First-principles data

## Tl3NbS4 in I-43m, #217, point defect Hg_Tl, 16.7% Hg doping
HSE results
computed widest gap near the Fermi level: 1.215 eV
computed gap between filled and empty levels: 0.000 eV
measured: undoped Tl3NbS4 (I-43m): optical gap = 2.5 eV (optical transmittance edge)

## Pb2AlNbO6 in Fm-3m, #225
HSE results
computed widest gap near the Fermi level: 3.663 eV
computed gap between filled and empty levels: 3.663 eV

## WMo3S3Se5 in Pm, #6, point defect Te_Se (site 4 of 5), 1 in every 10 substituted
rev-vdW-DF2 results
computed widest gap near the Fermi level: 0.767 eV
computed gap between filled and empty levels: 0.767 eV

## ferroelectric LN in R3c, #161, point defect S_O, 1 in every 24 substituted
HSE results
remark: doubtful: the cell isn't fully relaxed
computed widest gap near the Fermi level: 3.241 eV
computed gap between filled and empty levels: 3.241 eV
measured: undoped LiNbO3 (trigonal, R3c): band gap = 4.0 eV

## Nb2Tl5S4Cl9 in Immm, #71, point defect Si_Tl (6-fold site), 1 in every 10 substituted
HSE results
computed widest gap near the Fermi level: 1.528 eV
computed gap between filled and empty levels: 1.528 eV
net spin moment of the cell: 1 μB
largest spin moment on one atom: 0.432 μB

## YCuO3 in Pbcm, #57, point defect S_O (next to 2 Cu), 1 in every 24 substituted
DD-PBE0 results
computed widest gap near the Fermi level: 2.206 eV
computed gap between filled and empty levels: 2.206 eV

## Mg2GaAl3O8 in R3m
TASK results
computed widest gap near the Fermi level: 5.454 eV
computed gap between filled and empty levels: 5.454 eV

## H2FePO5 in C2/c, N substituting for O (next to 2 H), 5% N
B3LYP results
remark: not the ground state
computed widest gap near the Fermi level: 1.806 eV
computed gap between filled and empty levels: 1.806 eV
net spin moment of the cell: 19 μB
largest spin moment on one atom: 4.123 μB

## 3R-silver aluminum oxide, point defect Sn_Al, 1 in every 7 substituted
HSE results
computed widest gap near the Fermi level: 2.123 eV
computed gap between filled and empty levels: 0.000 eV
measured: undoped AgAlO2 (3-layer polytype, R-3m): band gap = 3.2 eV (powder, diffuse reflectance)

## ScAl2B3N6 in Cm, #8
GAM results
computed widest gap near the Fermi level: 3.170 eV
computed gap between filled and empty levels: 3.170 eV

## BaSrHgSn in F-43m, neutral Hg-on-Ba antisite, 32-atom cell
HSE results
remark: doubtful
computed widest gap near the Fermi level: 0.250 eV
computed gap between filled and empty levels: 0.250 eV

## MgZn3SeTe3 in R3m, #160, point defect Se_Te (q = 0) (site 3 of 3), periodic cell with 32 atoms
r2SCAN0 results
computed widest gap near the Fermi level: 3.058 eV
computed gap between filled and empty levels: 3.058 eV

## ZnTe (zinc telluride) in F-43m, #216, point defect Ti_Zn, 1 in every 16 substituted
r2SCANh results
computed widest gap near the Fermi level: 1.820 eV
computed gap between filled and empty levels: 1.820 eV
net spin moment of the cell: 2 μB
largest spin moment on one atom: 1.669 μB
measured: undoped ZnTe (F-43m): band gap = 2.39 eV (2 K)

## InGaSSe in C2/m, #12, point defect In_i (q = 0), periodic cell with 24 atoms
HSE06+D3(BJ) results
computed widest gap near the Fermi level: 0.929 eV
computed gap between filled and empty levels: 0.000 eV

## Cr3GaTiSe8 in R3m, #160, point defect V_Se (q = 0) (next to 3 Cr), periodic cell with 26 atoms
HSE results
remark: doubtful: the moment doesn't fit the electron count, so bands are partly filled on this k-mesh
computed widest gap near the Fermi level: 0.277 eV
computed gap between filled and empty levels: 0.000 eV
net spin moment of the cell: 19.75 μB
largest spin moment on one atom: 3.537 μB

## Mg4P6N12S in I-43m, #217, point defect Ag_Mg, 12.5% Ag doping
HSE results
computed widest gap near the Fermi level: 5.309 eV
computed gap between filled and empty levels: 0.000 eV
net spin moment of the cell: 1 μB
largest spin moment on one atom: 0.276 μB

## Al3P2As in P3m1
HSE results
computed widest gap near the Fermi level: 2.068 eV
computed gap between filled and empty levels: 2.068 eV

## AlB2P2As in Cmc21, #36
r2SCAN+D3(BJ) results
computed widest gap near the Fermi level: 0.545 eV
computed gap between filled and empty levels: 0.545 eV

## GaAlPAs in P3m1, #156, point defect Te_P, 1 in every 9 substituted
HSE results
computed widest gap near the Fermi level: 1.736 eV
computed gap between filled and empty levels: 0.000 eV

## CsLiMnTe2 in I-4m2, neutral Li interstitial, 45-atom cell
DD-r2SCANH results
remark: not the ground state
computed widest gap near the Fermi level: 2.238 eV
computed gap between filled and empty levels: 0.520 eV
net spin moment of the cell: 44 μB
largest spin moment on one atom: 4.492 μB

## Na3Sr3La3O2F16 in P1, #1, closely spaced dopants
HSE results
computed widest gap near the Fermi level: 5.983 eV
computed gap between filled and empty levels: 5.983 eV
interaction energy of the pair (negative for attraction): -1.704 eV

## Zr3GeO8 in I-42m, Sn substituting for Zr (8-fold site), 1 in 12
HSEsol results
computed widest gap near the Fermi level: 5.071 eV
computed gap between filled and empty levels: 5.071 eV

## CsClF6 in R-3, #148, point defect H_i (q = 0), periodic cell with 24 atoms
HSE results
computed widest gap near the Fermi level: 2.933 eV
computed gap between filled and empty levels: 2.933 eV
net spin moment of the cell: 1 μB
largest spin moment on one atom: 0.499 μB

## CsCrSe2 in R-3m, #166
RS-DDH results
computed widest gap near the Fermi level: 1.670 eV
computed gap between filled and empty levels: 1.670 eV
largest spin moment on one atom: 3.219 μB